Calculated properties

crystal & space group & case & theory & remark & result & measured \\
\hline
cherepanovite (rhodium monoarsenide) & - & - & r2SCAN meta-GGA & - & volume per atom 15.6 Å3/atom & volume = 15.09 Å³/atom (diffraction) \\
Cs2MoBr6 & Fm-3m & - & HSE06 hybrid DFT & - & largest atomic spin magnetic moment 1.806 μ_B & - \\
B1 cesium fluoride & - & - & WC & - & volume per atom 26.7 Å3/atom & volume = 27.11 Å³/atom (diffraction) \\
PbCdBr2I2 & C2/m & - & rVV10 & - & Hill shear modulus 7.77 GPa; Young's modulus (Voigt–Reuss–Hill average) 20.50 GPa; VRH Poisson's ratio 0.318 & - \\
AlNi2 & No. 139 & - & r2SCAN meta-GGA & - & min. optical phonon freq. at Γ (imag. as negative) 205.1 cm-1 & - \\
Hf3O8Ti & No. 71 & - & DFT (PBEsol) & doubtful: two programs disagree under PBEsol & static dielectric constant 57.9 & - \\
Nb3VAu3 & P-6m2 & - & PET-OMat-S (machine-learned potential) & not the ground state & bulk elastic modulus 160 GPa & - \\
CGe4Si & No. 156 & under uniaxial strain of +0.75% in the [1-100] direction & DFT (PBEsol) & without LO-TO splitting & highest phonon wavenumber at q = 0 (without LO–TO splitting) 633 cm-1 & - \\
Ca2NiRh3 & No. 166 & under uniaxial strain of -1% in the [1-100] direction & WC & - & calculated energy gap 0.00 eV & - \\
AlCu2Sc & No. 225 & - & HSE06 hybrid DFT & - & min. optical phonon freq. at Γ (imag. as negative) 118.9 cm-1 & - \\
I2K & No. 12 & - & DFT (PBEsol) & - & volume per atom 51.5 Å3/atom & - \\
B11 TiAu & P4/nmm & +0.8% uniaxial strain along [001] & HSE06 hybrid DFT & - & calculated energy gap 0.00 eV & - \\